Calculations on magnesium oxide with DFT-PBEsol yield a volume of 9.4 Å³/atom. When it is measured, the volume is 9.44 Å³/atom (diffraction).
Calculations on Pd2In3 in P-3m1 with DFT-PBE yield a volume of 20.7 Å³/atom.
Calculations on Ba₄Ga₄SnSe₁₂ in P4̄2₁c with DFT-r2SCAN yield a volume of 29.6 Å³/atom. Measurements on Ba4Ga4SnSe12 (P-421c) find a volume of 28.69 Å³/atom (153 K, diffraction).
Calculations on L21 Ni₂HfAl with PBE0 yield a volume of 13.9 Å³/atom.
With PET-OMATPES (a learned potential that was trained on r²SCAN), at its own relaxed structure and not DFT's, we obtain for orthorhombic silicon phosphide a volume of 21.9 Å³/atom. When SiP (Cmc21) is measured, the volume is 20.64 Å³/atom (293 K, diffraction).
With DFT-PBEsol, we obtain for Ga₂SnGeS₆ in Fdd2 a volume of 23.5 Å³/atom. As measured, it has a volume of 23.79 Å³/atom (298 K, diffraction).
With vdW-DF3-opt2, we obtain for Heusler Pd₂MnSn a volume of 16.1 Å³/atom. As measured, it has a volume of 16.25 Å³/atom (diffraction).
Calculations on Heusler Pd₂TiIn with PBE0 yield a volume of 16.6 Å³/atom.
With r²SCAN0, we obtain for rock-salt titanium carbide a volume of 10.0 Å³/atom. Experimentally, it has a volume of 10.13 Å³/atom (diffraction).
With AM05, we obtain for vanadium(III) chloride in R3̄ (remark: it relaxed far from the starting structure) a volume of 38.4 Å³/atom. When it is measured, the volume is 22.62 Å³/atom (diffraction).
Calculations on lanthanum copper oxytelluride in P4/nmm with BLYP yield a volume of 22.1 Å³/atom.
Calculations on uranium trisilicide in Pm3̄m with HSE06+D3 yield a volume of 15.4 Å³/atom. In experiments on it, the volume is 16.44 Å³/atom (diffraction).
Calculations on CdI2-type cobalt(II) iodide with rev-vdW-DF2 yield a volume of 27.1 Å³/atom.
With r²SCAN+D4, we obtain for layered perovskite distrontium ruthenate a volume of 13.6 Å³/atom. Experimentally, it has a volume of 13.60 Å³/atom (diffraction).
Calculations on geikielite (magnesium titanate) with DFT-r2SCAN yield a volume of 10.2 Å³/atom. Measurements on MgTiO3 (R-3) find a volume of 10.26 Å³/atom (diffraction).
Calculations on rutile cobalt(II) fluoride with DFT-PBE yield a volume of 12.0 Å³/atom. Measurements on it find a volume of 11.69 Å³/atom (diffraction).
Calculations on MAX-phase Ti₂GeC with BEEF-vdW yield a volume of 13.4 Å³/atom.
With revTPSS, we obtain for Tl-2212 in I4/mmm a volume of 14.7 Å³/atom. When it is measured, the volume is 14.52 Å³/atom (diffraction).
With r²SCAN+D4, we obtain for HoIr in Pm-3m a volume of 19.2 Å³/atom. In experiments on it, the volume is 19.36 Å³/atom (diffraction).
Calculations on alpha-P4S3 in Pnma with rev-vdW-DF2 yield a volume of 24.1 Å³/atom. Experiment gives it a volume of 24.29 Å³/atom (diffraction).
With DFT-PBE, we obtain for Rb₂CuVS₄ in Fddd a volume of 28.0 Å³/atom. When it is measured, the volume is 26.55 Å³/atom (293 K, diffraction).
Calculations on Laves phase RbBi₂ with DFT-HSE06 yield a volume of 37.3 Å³/atom.
Calculations on cubic Laves phase LaRu₂ with vdW-DF-cx yield a volume of 18.4 Å³/atom. Experiment gives it a volume of 19.10 Å³/atom (diffraction).
Calculations on chalcopyrite CdGeP2 in I-42d with PBE0 yield a volume of 22.4 Å³/atom. When it is measured, the volume is 22.15 Å³/atom (diffraction).
Calculations on LBO (lithium triborate) with DFT-r2SCAN yield a volume of 8.9 Å³/atom. In experiments on it, the volume is 8.90 Å³/atom (293 K, diffraction).
With r²SCAN+D3, we obtain for antimony trioxide in Fd3̄m a volume of 17.2 Å³/atom. When it is measured, the volume is 17.10 Å³/atom (diffraction).
With DFT-HSE06, we obtain for LuPd3 in Pm-3m a volume of 16.8 Å³/atom. Measurements on LuPd3 (Pm-3m) find a volume of 16.35 Å³/atom (diffraction).
Calculations on W18O49 in P2/m with DFT-PBEsol yield a volume of 13.2 Å³/atom. In experiments on W18O49 (P2/m), the volume is 13.16 Å³/atom (diffraction).
Calculations on neodymium tetraboride in P4/mbm with HSEsol yield a volume of 10.5 Å³/atom. Experiment gives it a volume of 10.56 Å³/atom (diffraction).
Calculations on LiSrBO3 in P21/c with DFT-PBEsol yield a volume of 11.6 Å³/atom. In experiments on it, the volume is 11.64 Å³/atom (diffraction).
With revPBE+D3, we obtain for Re4Si7 in Cm a volume of 13.3 Å³/atom.
With LAK, we obtain for EuO in Fm-3m a volume of 16.8 Å³/atom. In the lab, it shows a volume of 17.01 Å³/atom (diffraction).